{"formula": "Y₂O₃ (yttrium oxide)", "sg": "R3̄c", "case": "(0001) face, film thickness 10.0 Å", "xc": "HSE06@PBE", "calculated band gap [eV]": 3.80, "lab value": "bulk Y2O3 (cubic bixbyite, Ia-3): optical gap = 5.71 eV (powder, diffuse reflectance)"}
{"formula": "ZnCdSSe", "sg": "P3m1", "case": "(112̄0) face, film thickness 8.2 Å", "xc": "HSE06@PBE", "calculated band gap [eV]": 2.63, "lab value": "Cd0.5Zn0.5S0.5Se0.5 (wurtzite, P63mc): band gap = 2.45 eV (film, 300 K, optical transmission)"}
{"formula": "W₃NbS₈", "sg": "Cm", "case": "sheet, 1L", "xc": "r2SCAN+rVV10", "calculated band gap [eV]": 0.00}
{"formula": "InSc₄N₅", "sg": "C2/m", "case": "(100) face, film thickness 13.8 Å", "xc": "HSEsol", "calculated band gap [eV]": 0.46}
{"formula": "Ti₂PbCaO₆", "sg": "Pmm2", "xc": "PBEsol", "calculated band gap [eV]": 2.31}
{"formula": "BiSnSbTe₄", "sg": "R3m", "xc": "rev-vdW-DF2", "calculated band gap [eV]": 0.23}
{"formula": "VO₂ (vanadium dioxide)", "sg": "Pnma", "case": "(010) face, film thickness 7.6 Å", "xc": "PBEsol", "calculated band gap [eV]": 0.00, "lab value": "bulk VO2 (P21/c): band gap = 0.7 eV (300 K)"}
{"formula": "VReSe2S2", "case": "sheet", "xc": "PBE", "calculated band gap [eV]": 1.06}